Calculated properties

Q: What does r2SCAN+rVV10 give for orthorhombic GaCuCa (space group Pnma, orthorhombic)?
A: The calculated bandgap is 0.00 eV.

Q: What does HSE06 give for trigonal Ni<sub>2</sub>TlS<sub>3</sub> (space group P-3m1, trigonal)?
A: The calculated bandgap is 0.98 eV.

Q: What does HSE06 give for tetragonal ScRbSe<sub>4</sub> (space group P4/nbm, tetragonal)?
A: The calculated bandgap is 0.92 eV.

Task: estimate the r2SCAN+rVV10 result for triclinic CdSbS<sub>3</sub> (space group P-1, triclinic).
Answer: calculated bandgap 1.16 eV

Task: estimate the G0W0 with spin-orbit coupling result for trigonal ordered SiI<sub>0.5</sub>Br<sub>0.5</sub> (space group P3m1, trigonal).
Answer: calculated bandgap 1.93 eV

Task: estimate the r2SCAN result for trigonal CdSbAsO<sub>6</sub> (space group P312, trigonal).
Answer: calculated bandgap 2.59 eV

Q: What does r2SCAN give for MgGa2 (space group Fd-3m)?
A: The calculated bandgap is 0.00 eV.

Task: estimate the HSE06 result for rhombohedral VSnTlO<sub>4</sub> (space group R3m, rhombohedral).
Answer: calculated bandgap 3.40 eV

Q: What does r2SCAN give for tetragonal TlCuGe<sub>2</sub>P<sub>4</sub> (space group I-4, tetragonal)?
A: The calculated bandgap is 0.53 eV.

Task: estimate the HSE06 result for cubic TiNiSr<sub>2</sub>O<sub>6</sub> (space group Fm-3m, cubic).
Answer: calculated bandgap 1.67 eV

Q: What does DD-r2SCANH with spin-orbit coupling give for hexagonal SrLiP (space group P6<sub>3</sub>/mmc, hexagonal)?
A: The calculated bandgap is 2.40 eV.

Q: What does r2SCAN+rVV10 give for monoclinic BeZnGe<sub>2</sub>N<sub>4</sub> (space group Pc, monoclinic)?
A: The calculated bandgap is 3.06 eV.

Task: estimate the HSE06 result for orthorhombic NiSiS (space group Pca2<sub>1</sub>, orthorhombic).
Answer: calculated bandgap 0.82 eV

Experimentally, InTlS2 (C2/c) has a band gap of 2.2 eV (indirect).
Q: What does r2SCAN+rVV10 give for hexagonal InTlS<sub>2</sub> (space group P6<sub>3</sub>/mmc, hexagonal)?
A: The calculated bandgap is 0.88 eV.

Q: What does HSE06 give for trigonal PbTlBaH (space group P3m1, trigonal)?
A: The calculated bandgap is 0.00 eV.

Q: What does r2SCAN give for orthorhombic BiAlRb<sub>2</sub>H<sub>2</sub> (space group Imm2, orthorhombic)?
A: The calculated bandgap is 1.61 eV.

When Cd0.25Zn0.75O (alloy, P63mc) is measured, the band gap is 2.46 eV (film, near-band-edge luminescence).
Task: estimate the r2SCAN+rVV10 result for orthorhombic ordered Cd<sub>0.25</sub>Zn<sub>0.75</sub>O (space group Pmn2<sub>1</sub>, orthorhombic).
Answer: calculated bandgap 0.74 eV

Q: What does r2SCAN+D4 give for monoclinic TeSe<sub>2</sub> (space group C2, monoclinic)?
A: The calculated bandgap is 0.84 eV.

Task: estimate the HSE06 result for BeGeP2 (space group P-4m2).
Answer: calculated bandgap 1.05 eV

Q: What does HSE06 give for Na2Te4O9 (space group P-1)?
A: The calculated bandgap is 4.26 eV.

As measured, Nb6Zr (phase not stated) has a band gap of 0 eV (a metal, no gap).
Task: estimate the PBEsol result for tetragonal Nb<sub>6</sub>Zr (space group I4/mmm, tetragonal).
Answer: calculated bandgap 0.00 eV

Task: estimate the r2SCAN result for Hf6RuBi2 (space group P-62m).
Answer: calculated bandgap 0.00 eV

Q: What does HSE06 give for monoclinic TlGeBrF<sub>2</sub> (space group P2<sub>1</sub>/m, monoclinic)?
A: The calculated bandgap is 3.83 eV.

Task: estimate the HSE06 result for LaScSe3 (space group Pnma).
Answer: calculated bandgap 2.26 eV